DFT results

W2P (space group I4/mcm) by HSE06 (remark: without LO-TO splitting) -> highest zone-center phonon frequency 409 cm⁻¹
tetragonal VIr, +1% (100) biaxial strain by r²SCAN (remark: without LO-TO splitting) -> highest zone-center phonon frequency 234 cm⁻¹
Sc4GaAs5 (space group Imm2) by r²SCAN (remark: without LO-TO splitting) -> highest zone-center phonon frequency 285 cm⁻¹
WTi2ZrC4 (space group R3m) by PBEsol (remark: without LO-TO splitting) -> highest zone-center phonon frequency 713 cm⁻¹
SnHfO3 (space group P21/m) by r²SCAN (remark: without LO-TO splitting) -> highest zone-center phonon frequency 684 cm⁻¹
anti-Ruddlesden–Popper Ca4As2O (space group I4/mmm) by r²SCAN (remark: without LO-TO splitting) -> highest zone-center phonon frequency 429 cm⁻¹
GaB2P3 (space group P3m1), at a pressure of 8 GPa by r²SCAN (remark: without LO-TO splitting) -> highest zone-center phonon frequency 805 cm⁻¹
CrGa2S4 (space group P-3m1), (0001) plane strained biaxially by +1.5%, remaining dimensions unchanged by r2SCAN+rVV10 (remark: without LO-TO splitting) -> highest zone-center phonon frequency 377 cm⁻¹
RuPb2 (space group I4/mcm), at a pressure of 6 GPa by HSE06 (remark: without LO-TO splitting) -> highest zone-center phonon frequency 212 cm⁻¹
Na2ThAs2 (space group P-3m1) by PET-OMat-S (machine-learned potential) (remark: without LO-TO splitting) -> highest zone-center phonon frequency 193 cm⁻¹
Li2CdI4 (space group P-42m), +2.4% (001) biaxial strain by LDA (remark: without LO-TO splitting) -> highest zone-center phonon frequency 331 cm⁻¹
WSTe (space group R3m), (0001) plane strained biaxially by +2%, remaining dimensions unchanged by SevenNet-0+D3(BJ) (machine-learned potential) (remark: without LO-TO splitting) -> highest zone-center phonon frequency 330 cm⁻¹
RbAgF2 (space group R-3m) by r²SCAN (remark: without LO-TO splitting) -> highest zone-center phonon frequency 475 cm⁻¹
CaSn2Bi (space group P4/mmm) by r²SCAN (remark: without LO-TO splitting) -> highest zone-center phonon frequency 168 cm⁻¹
Cs2La2ZnCdTe6 (space group Amm2) by r²SCAN (remark: without LO-TO splitting) -> highest zone-center phonon frequency 184 cm⁻¹
Ti2Pt2GeSi (space group R3m) by SevenNet-0 (machine-learned potential) (remark: without LO-TO splitting) -> highest zone-center phonon frequency 261 cm⁻¹
Al4AsBi3 (space group Pmm2) by MACE-MPA-0 (machine-learned potential) (remark: without LO-TO splitting) -> highest zone-center phonon frequency 285 cm⁻¹
Li4ZrS4 (space group I-42m) by PET-OMAD-S+D3(BJ) (machine-learned potential) (remark: without LO-TO splitting) -> highest zone-center phonon frequency 474 cm⁻¹
MgPb3Sn2Se6 (space group P3m1), [11-20]–[1-100] shear strain: +1.8% by PET-OMAD-S (machine-learned potential) (remark: without LO-TO splitting) -> highest zone-center phonon frequency 231 cm⁻¹
Hg4ZnS4Te (space group Imm2) by PBEsol (remark: without LO-TO splitting) -> highest zone-center phonon frequency 273 cm⁻¹
NaScPb2O6 (space group R3) by PBEsol (remark: without LO-TO splitting) -> highest zone-center phonon frequency 565 cm⁻¹
chalcopyrite AgGaSe2 (space group I-42d), uniaxial [110] strain of +1.6% by HSE06 (remark: without LO-TO splitting) -> highest zone-center phonon frequency 242 cm⁻¹ [lab value: unstrained AgGaSe2 (I-42d): highest zone-centre phonon = 252 cm⁻¹ (by infrared spectroscopy)]
4H-SiC (space group P63mc), at 2.5 GPa by PBEsol (remark: without LO-TO splitting) -> highest zone-center phonon frequency 921 cm⁻¹ [lab value: SiC (3-layer polytype, F-43m) at ambient pressure: highest zone-centre phonon = 795 cm⁻¹ (Raman)]
gamma′-Ni3Al (space group Pm-3m), +2% uniaxial strain along [001] by PET-OMat-S (machine-learned potential) (remark: without LO-TO splitting) -> highest zone-center phonon frequency 331 cm⁻¹